Calculated properties

Q: What does PBE0 give for HfSnS2Se2 (space group P3m1) (-1.2% biaxial strain in the (0001) plane)?
A: The theoretical min. direct gap is 2.640 eV.

In the lab, CdIn2Se4 (P-42m) shows a band gap of 1.55 eV (photocurrent spectral response in a photoelectrochemical cell).
Task: estimate the PBEsol result for CdIn2Se4 (space group Ama2).
Answer: theoretical VBM–CBM gap 0.42 eV

Task: estimate the PBEsol result for Sr2ZrRuO6 (space group I4/m, tetragonal) (remark: doubtful: it includes the strain energy of another functional's geometry).
Answer: ΔE_f -2.67 eV per atom

Q: What does PBE give for Fe2GaO4 (space group Imma) (-2.4% biaxial strain in the (001) plane)?
A: The d_max from O to its first coordination shell is 2.091 Å and the strain perpendicular to the (001) plane is 2.895 %.

Q: What does MACE-MPA-0 (machine-learned potential) give for Mg4MnO5 (space group R-3m, rhombohedral) (+1.6% uniaxial strain along [0001], other dimensions held)?
A: The E(ε) − E(0) is 2.376 meV/atom and the applied uniaxial stress (σ > 0 for tension) is 4.725 GPa.

When unstrained ZnSiO3 (C2/c) is measured, the volume is 11.05 Å³/atom (diffraction).
Q: What does PBEsol give for ZnSiO3 (space group R32, rhombohedral) (-2% uniaxial strain along [0001])?
A: The atomic volume is 8.8 Å3/atom.

Q: What does SevenNet-0 (machine-learned potential) give for PdNi3Ge4 (space group Pm, monoclinic) (+1% uniaxial strain along [010])?
A: The E(ε) − E(0) is 0.119 meV/atom and the applied uniaxial stress (σ > 0 for tension) is 0.285 GPa.

Task: estimate the MACE-MPA-0 (machine-learned potential) result for TiTaN2O (space group Fmmm, orthorhombic).
Answer: ΔE_f -1.36 eV per atom

Q: What does SevenNet-l3i5 (machine-learned potential) give for SnCSi6 (space group P-42m, tetragonal) (+0.75% uniaxial strain along [001])?
A: The E(ε) − E(0) is 0.214 meV/atom and the applied uniaxial stress (σ > 0 for tension) is 0.486 GPa.

Q: What does PBEsol give for VRu5Co4 (space group P4/mmm, tetragonal) (on the lattice of VFe5Co4)?
A: The N(E) within ~0.2 eV of E_F is 1.301 states/eV per atom, the spin polarisation in the vicinity of the Fermi level is -44.26 % and the largest on-site spin moment is 1.237 Bohr magnetons.

In the lab, GaP (F-43m) shows a volume of 20.24 Å³/atom (diffraction).
Q: What does MACE-MPA-0 (machine-learned potential) give for GaP (space group R-3m, rhombohedral)?
A: The atomic volume is 20.6 Å3/atom.

Q: What does HSE06@PBE give for HfPtS4 (space group P2/m, monoclinic) (+3% biaxial strain in the (100) plane)?
A: The theoretical min. direct gap is 1.762 eV.

Task: estimate the PBEsol result for GeSc2SeTe3 (space group Imm2, orthorhombic) (-2.25% biaxial strain in the (100) plane, other dimensions held).
Answer: theoretical VBM–CBM gap 0.00 eV

In experiments on KBe2BO3F2 (R32), the optical gap is 9.7 eV (7 K, lowest).
Task: estimate the HSE06@PBE result for KBe2BO3F2 (space group R32).
Answer: theoretical VBM–CBM gap 8.03 eV

Task: estimate the PBE result for hcp Cu (+1.6% biaxial strain in the (0001) plane).
Answer: N(E) within ~0.2 eV of E_F 0.336 states/eV per atom, avg. Fermi velocity v_F 9.778 10⁵ m/s, E(ε) − E(0) 4.880 meV/atom and mean in-plane stress (negative in compression) 4.018 GPa

Q: What does HSE06@PBE give for a freestanding sheet of Ga2SeS (+1% biaxial strain in its plane)?
A: The theoretical VBM–CBM gap is 3.09 eV.

Q: What does PBE+U give for CsRb2Fe3F9 (space group P63/mmc, hexagonal)?
A: The ΔE_f is -2.78 eV per atom.

Q: What does WC give for Y2O3 (space group R-3c, rhombohedral) (-2.4% biaxial strain in the (11-20) plane, other dimensions held)?
A: The conduction-band effective mass is 0.51 m_e.

Q: What does PET-OMat-S (machine-learned potential) give for Pb3Ge2Te5 (space group R-3m, rhombohedral) (+2% biaxial strain in the (10-10) plane)?
A: The atomic volume is 32.6 Å3/atom.

Measurements on ScN (Fm-3m) find a highest zone-centre phonon of 340.7 cm⁻¹ (film, spectroscopic ellipsometry).
Task: estimate the PW91 result for rock-salt ScN (space group Fm-3m, cubic) (remark: without LO-TO splitting).
Answer: ω_max(Γ) 290 1/cm

Q: What does PBE give for wurtzite InN (space group P63mc, hexagonal)?
A: The softest optical mode frequency at q = 0 (negative if unstable) is 84.20 1/cm.

Task: estimate the PBEsol result for CdZnAl4O8 (space group Cm, monoclinic) (+3.38% shear strain between [010] and [100]).
Answer: E(ε) − E(0) 1.328 meV/atom and stress in shear 1.238 GPa

Task: estimate the PBE result for Zr2NbHfSi4 (space group Pm, monoclinic) (remark: doubtful: it includes the strain energy of another functional's geometry).
Answer: ΔE_f -0.83 eV per atom

Task: estimate the PBE result for CsTlTiF6 (space group P3m1).
Answer: atomic volume 20.7 Å3/atom

Q: What does PBEsol give for YAlN2 (space group P4/mmm, tetragonal) (remark: without LO-TO splitting)?
A: The ω_max(Γ) is 609 1/cm.

Task: estimate the HSE06@PBE result for natrite (Na2CO3) (-1% biaxial strain in the (010) plane).
Answer: theoretical VBM–CBM gap 6.15 eV

Q: What does HSE06@PBE give for GeSiO4 (space group C2) (+1.5% biaxial strain in the (001) plane, other dimensions held)?
A: The theoretical min. direct gap is 6.066 eV.

Q: What does PBEsol give for Ti2Rh (space group I4/mcm)?
A: The N(E) within ~0.2 eV of E_F is 1.764 states/eV per atom.

In experiments on unstrained AlSb (zincblende, F-43m), the electron mass is 0.39 m_e (X minimum).
Task: estimate the AM05 result for wurtzite AlSb (space group P63mc) (+1% biaxial strain in the (11-20) plane, other dimensions held).
Answer: conduction-band effective mass 0.15 m_e

Q: What does r2SCAN give for FeMn3Zn4 (space group P4/mmm, tetragonal)?
A: The total magnetic moment per atom is 1.53 μB/atom.

Q: What does PBEsol give for Fe7Ni (space group P-6m2)?
A: The atomic volume is 9.9 Å3/atom.

Task: estimate the PBEsol result for Cu2ZnSnSe4 (space group I-42m, tetragonal) (-2.4% biaxial strain in the (110) plane).
Answer: strain perpendicular to the (110) plane 2.241 %